Computed values

At the vdW-DF-C09 level, a (110)-oriented Ir4CuAl5 surface (P4/mmm, tetragonal) (film thickness 8.4 Å) shows an electron work function of 4.98 eV.

At the DFT-r2SCAN level, TiV2Si6 (C222, orthorhombic) shows a near-Fermi-level density of states (DOS, window half-width ≈ 0.4 eV) of 0.348 states/eV per atom.

According to r²SCAN-L, the In_Si defect in Zn2SnSiP4 (I-4, tetragonal) (1 of 5 replaced) (remark: doubtful: it includes the strain energy of another functional's geometry) has a substitution energy of 0.88 eV.

According to MVS, CoTi2Si2 (P4/mbm, tetragonal) has a calculated bandgap energy of 0.00 eV.

According to r²SCAN+rVV10, a (010)-oriented CsVSSe2 surface (P-1, triclinic) (film thickness 13.1 Å) has a total magnetic moment per atom of 0.30 μB per atom.

At the DFT-HSE06 level, a (100)-oriented Nb5In2 surface (C2/m, monoclinic) (film thickness 9.9 Å) shows a near-Fermi-level density of states (DOS, window half-width ≈ 0.2 eV) of 0.630 states/eV per atom.

According to PET-MAD-S 1.6 (machine-learned potential), Sr3Ca4 (I4/mmm) (remark: doubtful: it relaxed to a cell whose proportions differ from the given one's by over 8%) has a min. optical phonon freq. at Γ (imag. as negative) of 50.08 cm⁻¹.

According to DFT-r2SCAN, AgAlTe2 (P21/c) has a harmonic average of the effective mass of holes over crystal directions of 0.769 m₀.

According to DFT-r2SCAN, the neutral V_As defect (site 7 of 8) in In3Ga5As8 (P1, triclinic) (32-atom host supercell) has a mean outward displacement of first-shell atoms from the defect site of -0.153 Å and a largest displacement of a host atom of 0.851 Å.

According to DFT-PBEsol, a (001)-oriented YAuSi surface (Pnma, orthorhombic) (film thickness 11.6 Å) has a near-Fermi-level density of states (DOS, window half-width ≈ 0.2 eV) of 0.613 states/eV per atom.

According to DFT-r2SCAN, a (010) film of K2NaGaAs2 (thickness ~7 Å, Rb replacing the outermost K atoms) has an ionization potential of 1.81 eV.

At the DFT-PBEsol level, a (001)-oriented Sc6Ru5Ag surface (Immm, orthorhombic) (film thickness 6.7 Å) shows a near-Fermi-level density of states (DOS, window half-width ≈ 0.2 eV) of 0.975 states/eV per atom.

At the DFT-r2SCAN level, a (0001)-oriented Au2Cu3 surface (R-3m, rhombohedral) (film thickness 14.3 Å) shows an electron work function of 4.59 eV.

According to r²SCAN+SOC, a (001)-oriented SrAg2GeS4 surface (I222, orthorhombic) (film thickness 3.8 Å) has a calculated minimum vertical band gap of 2.327 eV.

According to r²SCAN+rVV10, the (100) surface of Fe2Ni5 (C2/c) (10.9 Å film) has an electron work function of 4.27 eV.

According to DFT-r2SCAN, the neutral In_Rh defect in RhIn6 (P4/mmm, tetragonal) (28-atom host supercell) has a near-Fermi-level density of states (DOS, window half-width ≈ 0.4 eV) of 0.456 states/eV per atom.

At the DFT-PBEsol level, Mn2Au9Ag (P4/mmm, tetragonal) (remark: not the ground state) shows a near-Fermi-level density of states (DOS, window half-width ≈ 0.4 eV) of 0.485 states/eV per atom, a spin polarization near the Fermi level of -41.46 % and a largest on-site spin moment of 4.196 μ_B.

According to PET-OMat-S (machine-learned potential), the Si_P defect in Tl3PO4 (thallium(I) phosphate) (P63, hexagonal) (1 of 4 replaced) has a substitution energy of 0.75 eV.

According to r²SCAN+rVV10, the (11-20) surface of ZrNiGe (P63mc) (4.1 Å film) has a near-Fermi-level density of states (DOS, window half-width ≈ 0.2 eV) of 0.499 states/eV per atom.

At the PET-MAD-S 1.6 (machine-learned potential) level, I substituting for Se (next to 1 Hg and 3 Mg) in MgHgSe2 (Pmn21) (1 in 16) shows a substitution energy of 0.33 eV.

At the optB88-vdW level, a neutral Ba vacancy in BaO6Br2 (C2/c) (36-atom cell, from the pure elements) (remark: doubtful: it includes the strain energy of another functional's geometry) shows a formation enthalpy of 12.12 eV.

According to SevenNet-l3i5 (machine-learned potential), K2Cd2STeSe (Cm, monoclinic) has a compression modulus of 16 GPa.

According to HISS, the (11-20) surface of CsAuF6 (R-3) (11.9 Å film) has a calculated minimum vertical band gap of 5.481 eV.

According to DFT-PBEsol, Hf5Te4 (I4/m, tetragonal) has a near-Fermi-level density of states (DOS, window half-width ≈ 0.4 eV) of 0.549 states/eV per atom.

At the DFT-PBEsol level, the Mg_Co defect (site 1 of 2) in Ca3Co2O6 (R-3c, rhombohedral) (1 of 8 replaced) shows a substitution energy of -3.92 eV.

At the DFT-PBEsol level, the (110) facet of SnSe (tin selenide) (I4/m, tetragonal) (film thickness 12.1 Å) shows a calculated minimum vertical band gap of 1.213 eV. In experiments on bulk SnSe (orthorhombic layered Pmcn, Pnma), the smallest direct gap is 1.05 eV (300 K, polarised white-light reflection/transmission).

At the HISS level, a (110)-oriented ScHfP2 surface (I41/amd, tetragonal) (film thickness 5.5 Å) (remark: doubtful: it includes the strain energy of another functional's geometry) shows an E_surf of 1.85 J/m².

According to DFT-HSE06, a (10-11)-oriented Pd2AuSn4 surface (R-3m, rhombohedral) (film thickness 7.5 Å) (remark: doubtful: it includes the strain energy of another functional's geometry) has an E_surf of 0.66 J/m².

According to DFT-HSE06, FeTi2O5 (P-1) has a lattice parameter a of 9.995 Å, a b lattice parameter of 5.176 Å and a c-axis lattice parameter of 7.053 Å.

According to DFT-HSE06, the Ru_Ir defect in IrAs3 (iridium triarsenide) (Im-3, cubic) (1 of 8 replaced) has a calculated largest eigenvalue gap in the neighborhood of the Fermi level of 0.597 eV and a calculated occupied-unoccupied gap of 0.000 eV.

At the DFT-r2SCAN level, I substituting for S (site 2 of 2) in a sheet of W3MoS4Te4 (1 in 12) (remark: doubtful) shows an electron work function of 4.05 eV.

At the DFT-PBEsol level, MnFe5CoNi5 (P4mm) shows an E_f of -0.03 eV per atom.